Calculated properties

As measured, Bi2GeO5 (orthorhombic, Cmc21) has an optical gap of 3.35 eV (powder, nanostructure, from absorption edge near 370 nm, nanosheet microflowers, UV-vis diffuse reflectance). We ran hybrid DFT (HSE06) on Bi₂GeO₅ (Cmc2₁, #36) and found that its calculated minimum direct band gap is 3.91 eV.
Experiment gives V4O7 (P-1) a band gap of 0.15 eV. We ran hybrid DFT (HSE06) on Magnéli phase tetravanadium heptoxide and found that its calculated minimum direct band gap is 2.06 eV, its mass density is 4.74 g/cm³ and its E_hull (compound itself excluded from the hull) is 3 meV/atom.
When SrP₃ (C2/m, #12) is calculated with hybrid DFT (HSE06), the calculated minimum direct band gap is 0.96 eV.
When Ca₂Al₂Sn₂O₉ (Pbcn, #60) is calculated with hybrid DFT (HSE06), the calculated minimum direct band gap is 4.90 eV.
Experimentally, SrSe (Fm-3m) has a smallest direct gap of 4.47 eV (NaCl structure, 2 K, at X) and an optical gap of 3.73 eV (NaCl type, 300 K, absorption edge). We ran hybrid DFT (HSE06) on B1 strontium selenide and found that its calculated minimum direct band gap is 3.74 eV and its calculated band gap with SOC is 2.95 eV.
When ScI₂Br (C2/m, #12) is calculated with hybrid DFT (HSE06), the calculated minimum direct band gap is 2.97 eV.
As measured, Cu2MgO3 (Pmmn) has a band gap of 1.0 eV. When Cu₂MgO₃ (Pmmn, #59) is calculated with r²SCAN+U+rVV10, the calculated minimum direct band gap is 2.09 eV.
When Na₂MgH₄ (I4/mmm, #139) is calculated with hybrid DFT (HSE06), the calculated minimum direct band gap is 5.06 eV.
We ran r²SCAN+U on CaLaNiMoO₆ (Pc, #7) and found that its calculated minimum direct band gap is 1.37 eV.
When BaCuTeF (P4/nmm) is measured, the band gap is 2.3 eV. When BaCuTeF (P4/nmm, #129) is calculated with hybrid DFT (HSE06), the calculated minimum direct band gap is 1.89 eV.
When Cd₃TeS₂ (Fdd2, #43) is calculated with hybrid DFT (HSE06), the calculated minimum direct band gap is 1.63 eV, the mass density is 5.15 g/cm³ and the E_hull (compound itself excluded from the hull) is 27 meV/atom.
When delafossite copper indium oxide is calculated with hybrid DFT (HSE06), the calculated minimum direct band gap is 2.68 eV.
Measurements on CdS (P63mc) find a band gap of 2.4 eV (greenockite). When wurtzite cadmium sulfide (P6₃mc, #186) is calculated with r²SCAN+rVV10, the calculated minimum direct band gap is 1.61 eV.
We ran hybrid DFT (HSE06) on ScHBr2 (Immm) and found that its calculated minimum direct band gap is 3.61 eV.
We ran hybrid DFT (HSE06) on CdZn4Se4S (Imm2) and found that its calculated minimum direct band gap is 2.30 eV and its calculated band gap with SOC is 2.19 eV.
When SrMn4O8 (C2/m) is calculated with hybrid DFT (HSE06), the calculated minimum direct band gap is 2.87 eV.